Calculated properties

Crystal, Symmetry, System, Functional, Remark, Result, experiment
In3NAs2, P3m1, "neutral As interstitial, 24-atom cell, from the pure elements", PET-OMAD-S (machine-learned potential), -, E_form 0.89 eV, -
trigonal GeSi₂C₂Sn, P3m1, "(112̄0) slab, 5.2 Å film", PBEsol, -, work function φ 4.72 eV, -
monoclinic TaNbAs₃P, Cm, -, PBE, -, ρ 8.217 g/cm^3; mean nearest-neighbour distance 2.588 Å; a 9.296 Å; lattice parameter b 3.377 Å; c 13.75 Å; β (conventional cell) 97.30 deg, -
beta-silicon nitride, -, "substitutional carbon on the nitrogen site (site 1 of 2), 1 in 16", PBE+D3(BJ), -, substitution energy 3.57 eV, -
trigonal ZrNbMo₂S₈, P3m1, "substitutional antimony on the molybdenum site (site 2 of 2), 1 in 6", PBE+D3(BJ), -, substitution energy 3.94 eV, -
η-Hf₃N₂, -, "substitutional zirconium on the hafnium site (3-fold site), 1 in 21", PET-OMat-S (machine-learned potential), -, substitution energy 0.03 eV, -
orthorhombic K₃AuSi₄, Pmmn, -, PET-MAD-S 1.6 (machine-learned potential), -, isotropic shear modulus μ (Hill approximation) 11.51 GPa; modulus of elasticity (Hill average) 29.83 GPa; maximum phonon frequency at Γ (simulation cell) 461.7 cm⁻¹; ν_H 0.296; polycrystalline longitudinal elastic wave velocity v_l 3.611 km s⁻¹; polycrystalline shear wave velocity 1.945 km s⁻¹, -
orthorhombic ordered CdSe₀.₅Te₀.₅, Pmn2₁, "(100) slab, 8.9 Å film", LDA, doubtful: it includes the strain energy of another functional's geometry, surface formation energy 0.32 J/m2, -
C15 ZrW₂, -, "neutral zirconium vacancy, 24-atom cell", PBEsol, -, electronic density of states near the Fermi level (within about 0.4 eV) 0.760 states/eV per atom, -
L11 NiCu, -, "(112̄0) slab, 3.7 Å film", PBEsol, -, electronic density of states near the Fermi level (within about 0.2 eV) 1.062 states/eV per atom; spin polarisation near the Fermi level -50.58 %, -
VF3, R-3c, -, rSCAN, -, net spin moment 0.50 μB/atom, -
rhombohedral ordered Ga₀.₇₅Al₀.₂₅Sb, R3m, "neutral gallium vacancy (site 1 of 3), 32-atom cell, from the pure elements", LDA, -, E_form 1.92 eV, -
trigonal Cu₂InAlO₄, P3̄m1, "(101̄0) slab, 5.4 Å film", PBE+U+D3(BJ), -, CBM depth below vacuum 4.45 eV, -
MnP-type NiSi, Pnma, "(001) surface, 14.0 Å film", PBEsol, -, work function φ 4.57 eV, NiSi (Pnma): work function 4.82 eV
tetragonal Sr₂TiSnO₆, P4/mbm, "(100) slab, 8.5 Å film", r²SCAN, -, surface formation energy 1.28 J/m2, -
monoclinic SnSSe, P2₁/m, "2D form, 2 layers", revPBE+D3(BJ), -, computed band gap 0.84 eV, "SnSSe (alloy, P-3m1): band gap 1.59 eV (nanostructure, diffuse reflectance)"